Simulation summary

HSE06 gives CaZn3Se4 in I-42m a theoretical band gap of 2.5 eV. r²SCAN predicts that KIr4O8 (potassium iridium oxide) in #87 has a theoretical band gap of 0.0 eV. HSE06+D3 predicts that Li3BS3 in #62 has a theoretical band gap of 4.0 eV. r2SCAN+U+rVV10 gives In2V2O7 (indium vanadium oxide) in #62 a theoretical band gap of 0.7 eV. r2SCANh predicts that cubic perovskite TiSrO3 has a theoretical band gap of 3.1 eV. In the lab, it shows a band gap of 3.2 eV (cubic perovskite). HSE06 gives NaAlS2 (sodium aluminum sulfide) in #122 a theoretical band gap of 4.8 eV. HSE06 gives BaZrB2O6 in #167 a theoretical band gap of 6.2 eV. G0W0 with spin-orbit coupling predicts that Sr4Zr3TiO12 (strontium zirconium titanium oxide) in #123 has a theoretical band gap of 3.9 eV. r²SCAN gives AgAlCr4Se8 (silver aluminum chromium selenide) in #216 a theoretical band gap of 0.9 eV. G0W0 with spin-orbit coupling predicts that Cd3TeSe2 in P3m1 has a theoretical band gap of 1.0 eV. HSE06 gives CuBeGaSe3 (copper beryllium gallium selenide) in #122 a theoretical band gap of 2.1 eV. DD-r2SCANH with spin-orbit coupling gives GaAlSb2 (gallium aluminum antimonide) in #115 a theoretical band gap of 0.8 eV. HSE06 gives TaGa2Sr2SbO10 in #2 a theoretical band gap of 4.8 eV. HSE06 predicts that Cs2K2Cd3O5 (cesium potassium cadmium oxide) in #2 has a theoretical band gap of 2.6 eV. r²SCAN predicts that the Pt-Be-Zn compound Pt4BeZn3 in #123 has a theoretical band gap of 0.0 eV. r²SCAN gives NiAs-type PtBi in P63/mmc a theoretical band gap of 0.0 eV. In the lab, PtBi (P63/mmc) shows a band gap of 0 eV (B8_1, a metal, no gap). r²SCAN predicts that La2SnAs (lanthanum tin arsenide) in #63 has a theoretical band gap of 0.0 eV. r2SCAN+rVV10 gives TlLuS2 (thallium lutetium sulfide) in #166 a theoretical band gap of 1.4 eV. HSE06 gives SrZnF4 (strontium zinc fluoride) in #36 a theoretical band gap of 6.9 eV. HSE06 gives GeSiSe3 in #14 a theoretical band gap of 1.7 eV. r²SCAN gives Pr3HfSb5 (praseodymium hafnium antimonide) in #193 (remark: 4f levels left out) a theoretical band gap of 0.0 eV. HSE06 predicts that Au2SiO3 in #63 has a theoretical band gap of 1.9 eV. r²SCAN predicts that the La-Cu-Sn compound LaCu2Sn2 in #129 has a theoretical band gap of 0.0 eV. HSE06 gives SnHgAg2Te2S2 in #5 a theoretical band gap of 0.6 eV. HSE06 predicts that Ga2ZnGeN4 in #31 has a theoretical band gap of 3.2 eV. Experimentally, Ga2ZnGeN4 (alloy, P63mc) has a band gap of 3.02 eV. r2SCANh gives YAB (YAl3B4O12) in #155 a theoretical band gap of 7.1 eV. Experimentally, it has an optical gap of 7.5 eV (ultraviolet transmission cutoff). HSE06 gives Cu2HgSiTeS3 in Cm a theoretical band gap of 1.2 eV. G0W0 with spin-orbit coupling predicts that RbAlP (rubidium aluminum phosphide) in #12 has a theoretical band gap of 1.5 eV. HSE06 gives half-Heusler SnPdTi a theoretical band gap of 0.7 eV. DD-r2SCANH with spin-orbit coupling predicts that CdAsP in Pna21 has a theoretical band gap of 1.9 eV. r²SCAN predicts that Sm2Ho3Si4 (samarium holmium silicide) in #14 (remark: 4f levels left out) has a theoretical band gap of 0.0 eV. an optimally tuned hybrid with spin-orbit coupling predicts that AgMgGaSe3 (silver magnesium gallium selenide) in #8 has a theoretical band gap of 1.8 eV.